Simulation summary

PBE run on B2 ZrRu (Pm-3m) finished: density of states within about 0.2 eV of the Fermi level = 0.316 states/eV per atom, mean Fermi velocity = 6.069 10⁵ m/s, shear modulus (Hill average) = 79.92 GPa, Young's modulus (Hill average) = 209.2 GPa, elastic constant C11 = 331.7 GPa, elastic constant C12 = 108.2 GPa
LDA run on AlScYN3 (P3m1) finished: mean electronic relative permittivity = 9.655
PBE run on CaCNSb (R3m) finished: volume = 24.3 Å³/atom
HSE06@PBE run on ZnMgO2 (P4/mmm), (100) plane strained biaxially by -2.25% finished: theoretical band gap = 3.36 eV [experimental value: Mg0.5Zn0.5O (alloy): band gap 4.5 eV (film, metastable solid solution)]
PBEsol run on Ni2Pd4Ge2Si (Pm) finished: theoretical band gap = 0.00 eV
LDA run on trigonal Te (P3121) (remark: without LO-TO splitting) finished: highest zone-center phonon = 124 cm-1 [experimental value: highest zone-centre phonon 142 cm⁻¹ (Raman)]
LDA (VWN) run on 2H-tungsten telluride (P6_3/mmc) finished: theoretical smallest direct gap = 0.890 eV
MACE-MPA-0 (machine-learned potential) run on Cd4MgO5 (R3m) finished: formation energy = -1.43 eV/atom
PBEsol run on In6Se5S, free-standing 2D crystal, +2.4% in-plane biaxial strain finished: ionization potential = 5.95 eV
PBE run on Ta2O5 (tantalum(V) oxide) (Cm), uniaxial strain ε = +4.5% along [001] finished: volume = 13.5 Å³/atom [experimental value: unstrained Ta2O5 (Pmmm): volume 12.73 Å³/atom (diffraction)]
PBE+D2 run on GeMoN2F4 (Amm2) (remark: doubtful: it includes the strain energy of another functional's geometry) finished: formation energy = -1.48 eV/atom
BLYP run on Zr2SrBaO6 (P4/mmm) finished: theoretical band gap = 3.36 eV
LDA run on Hf3Se5Te, free-standing 2D crystal, +1.6% uniaxial strain along the shortest lattice vector, other dimensions fixed finished: theoretical band gap = 0.40 eV
LDA run on alpha-BeCl2 (Ibam) finished: hole mass (harmonic mean over directions) = 2.454 m_e
MACE-MPA-0 (machine-learned potential) run on Sn2CaBaO6 (P4/mmm) (remark: without LO-TO splitting) finished: highest zone-center phonon = 746 cm-1
HSEsol run on AlGa4P5 (I-4m2) finished: theoretical smallest direct gap = 2.213 eV
r²SCAN+rVV10 run on Zn3MgO4 (Pm) (remark: doubtful: it includes the strain energy of another functional's geometry) finished: energy relative to the Cc order = -0.193 meV/atom
PBE run on NbZrN2 (P3m1), shear strain of +4.5% between the [11-20] and [1-100] directions finished: density of states within about 0.4 eV of the Fermi level = 0.414 states/eV per atom, energy relative to the unstrained cell = 10.63 meV/atom, shear stress = 6.491 GPa
GW (G0W0@PBE) run on zinc blende gallium(III) nitride finished: theoretical smallest direct gap = 2.595 eV [experimental value: band gap 3.3 eV (zincblende, 0 K, direct)]
LDA run on ScIn2GaO6 (R3) finished: lattice constant a = 5.288 Å, lattice constant c = 14.09 Å, density = 6.430 g/cm³, mean distance to the nearest neighbour = 2.014 Å
PBE run on AlGa2InO6 (R3), (0001) plane strained biaxially by +1% finished: lattice constant a = 5.195 Å, lattice constant c = 13.56 Å, density = 5.932 g/cm³, mean distance to the nearest neighbour = 1.964 Å, shortest distance from O to its first shell of neighbours = 1.923 Å, longest distance from O to its first shell of neighbours = 2.301 Å
mBJ run on LiGaO2 (Pna21), -1% biaxial strain in the (010) plane finished: electron effective mass = 0.52 m_e
GFN1-xTB (tight binding) run on Sn (P63/mmc) finished: volume = 34.5 Å³/atom [experimental value: Sn (I41/amd): volume 27.06 Å³/atom (298 K, diffraction)]
LDA+U run on WTiLi2O6 (R3) finished: hole mass (harmonic mean over directions) = 1.933 m_e